orthorhombic HfTi2O (#65) / DFT-PBEsol / bulk modulus B 163 GPa
rhombohedral ErScO2 (#166) / DFT-HSE06 / cell volume per atom 16.8 Å³ per atom
trigonal NbPtS2Se2 (#164) / HSE06+D3(BJ) / cell volume per atom 19.3 Å³ per atom
Cs2NaAlBr6 (Fm-3m) / DFT-PBEsol / bulk modulus B 19 GPa
ZnAlBiS (R3m) / PET-OMAD-S (machine-learned potential) / bulk modulus B 49 GPa
antiperovskite Ni3ZnC, (001) plane strained biaxially by +1.6% / DFT-HSE06 / DOS near E_F (about ±0.2 eV) 0.591 states/eV per atom / strain-induced change in total energy 6.135 meV per atom / half-trace of the in-plane stress tensor (compression negative) 5.612 GPa
NaLuS2 (R-3m), +1.5% biaxial strain in the (0001) plane / DFT-r2SCAN / static dielectric constant 12.7
Zr3TiBi2Sb2 (P3m1) / DFT-HSE06 / cell volume per atom 24.5 Å³ per atom
tetragonal Rh5Pd (#123) / rSCAN / formation energy per atom 0.03 eV/atom
2H-copper aluminum dioxide / PET-OMAD-S (machine-learned potential) / cell volume per atom 9.9 Å³ per atom; vs experiment: volume 9.99 Å³/atom (diffraction)
orthorhombic W2Ga (#69) / DFT-r2SCAN / cell volume per atom 15.4 Å³ per atom
LaPdGaSn (R3m), on the lattice of LaPdGaAl / DFT (LDA) / DOS near E_F (about ±0.2 eV) 0.521 states/eV per atom / mean carrier speed at the Fermi energy 4.973 10⁵ m/s
tetragonal MgCu4P2 (#136), -2.4% (001) biaxial strain, out-of-plane dimension fixed / SevenNet-0 (machine-learned potential) (remark: without LO-TO splitting) / ω_max(Γ) 383 cm⁻¹
tetragonal Zr2AlIn (#139), in the Zr2ZnIn lattice / DFT-r2SCAN / phonon resistivity ρ_ph perpendicular to c at room temperature 15.32 uOhm cm / phonon-induced electrical resistivity in the c direction at room temperature 39.26 uOhm cm / EPC constant λ 0.406 / electron mean free path λ (300 K) 6.909 nm
rhombohedral BiAsSe3 (#160), at a pressure of 2 GPa / r2SCAN+rVV10 / cell volume per atom 24.8 Å³ per atom
monoclinic AgCdInSe3 (#8) / DFT-PBEsol / formation energy per atom -0.42 eV/atom
Ti2TaMo3 (P2/m) / LAK (remark: doubtful: it includes the strain energy of another functional's geometry) / formation energy per atom -0.03 eV/atom
orthorhombic Cr5Pb (#65) / BEEF-vdW (remark: doubtful) / formation energy per atom 0.49 eV/atom
rhombohedral CsKS (#166) / DFT-PBEsol / polycrystalline shear modulus in the Voigt-Reuss-Hill approximation 7.72 GPa / E_Hill 20.10 GPa / second-order elastic constant C11 25.92 GPa / second-order elastic constant C12 11.60 GPa / second-order elastic constant C13 13.05 GPa
tetragonal BeCN2 (#119), under uniaxial strain of +1% in the [001] direction / DFT-PBEsol (remark: without LO-TO splitting) / ω_max(Γ) 2143 cm⁻¹
Ba2Sr3Pd (Immm), -0.8% biaxial strain in the (001) plane / r2SCAN+SOC / cell volume per atom 50.5 Å³ per atom
rhombohedral MgCd2WO6 (#146), at a pressure of 10 GPa / DFT-r2SCAN / (V − V_0)/V_0 -5.886 %
Al3N2Sb (P3m1) / DFT-PBEsol / minimum optical phonon frequency ω_min at the Γ point (imaginary modes negative) 35.68 cm⁻¹
trigonal W4CuAl3 (#156) / DFT-r2SCAN / DOS near E_F (about ±0.2 eV) 0.536 states/eV per atom
TiSnS2Se2 (P-3m1) / r2SCAN+D3(BJ) / density 4.732 g/cm3 / nearest-neighbor distance averaged over all atoms 2.566 Å / lattice constant a 3.633 Å / c-axis lattice parameter 11.93 Å / ⟨d_NN⟩ (Sn site, 6-fold coordination) 2.659 Å
hexagonal PdPtGe (#186) / DFT-PBEsol (remark: without LO-TO splitting) / ω_max(Γ) 233 cm⁻¹
Pt2ZnGa2 (P-3m1) / MACE-MPA-0 (machine-learned potential) (remark: without LO-TO splitting) / ω_max(Γ) 209 cm⁻¹
orthorhombic C4N6 (#64), at a pressure of 4 GPa / HSE06+D3(BJ) / minimum optical phonon frequency ω_min at the Γ point (imaginary modes negative) 93.18 cm⁻¹
FeP4 (C2221) / LAK / formation energy per atom -0.12 eV/atom
trigonal KSnP (#156) / DFT-PBEsol (remark: without LO-TO splitting) / ω_max(Γ) 302 cm⁻¹
monoclinic SnGeAs2 (#8) / r2SCAN+rVV10 / calculated E_g 0.42 eV
tetragonal ZrNi2P2 (#139), (100) plane strained biaxially by +0.5% / CHGNet 0.3.0 (machine-learned potential) / minimum optical phonon frequency ω_min at the Γ point (imaginary modes negative) 48.81 cm⁻¹